Simulation summary

Compound; Symmetry; Case; measured; Theory; Remark; Atomic volume [Å³/atom]
NbTiGe2; Pmm2; -; -; PET-OMat-S (machine-learned potential); doubtful: it relaxed to a cell whose proportions differ from the given one's by over 8%; 17
ordered Sn0.75Ge0.25Se; Pm; biaxially strained by +1% in the (001) plane; -; rev-vdW-DF2; -; 27
CuZr; Cmcm; -; -; PET-MAD-S 1.6 (machine-learned potential); -; 18
BST50; Amm2; -; -; PBE; -; 13
ordered Sn0.5Si0.5O2; Pc; biaxially strained by +1.5% in the (001) plane; -; PBEsol; -; 18
La4Se3S2O2; Amm2; at 0.5 GPa; -; MACE-MPA-0 (machine-learned potential); -; 25
HgCdPBr; Pmm2; at 2 GPa; -; PBEsol; -; 28
Zn5HgSe6; P3m1; -; -; LDA; -; 22
HfTiSi2; Cmmm; at 5 GPa; -; PBEsol; -; 15
C; Fd-3m; -; volume 5.67 Å³/atom (diffraction); PBEsol; -; 6
ordered Mg0.4Zn0.6S; R3m; -; -; PET-MAD-S 1.6+D3(BJ) (machine-learned potential); -; 20
AlInScN3; P3m1; uniaxial strain ε = -4.5% along [1-100]; -; LDA; -; 10
GeSi2O6; C222; -; -; PBE+D3(BJ); -; 15
21R-silicon carbide; -; -; SiC (P3m1): volume 10.35 Å³/atom (diffraction); r2SCAN; -; 10
Fe3KF10; Pma2; -; -; PBE+U; -; 13
ordered Si0.25Ge0.75; P-4m2; biaxially strained by +2.4% in the (001) plane; -; PBEsol; -; 23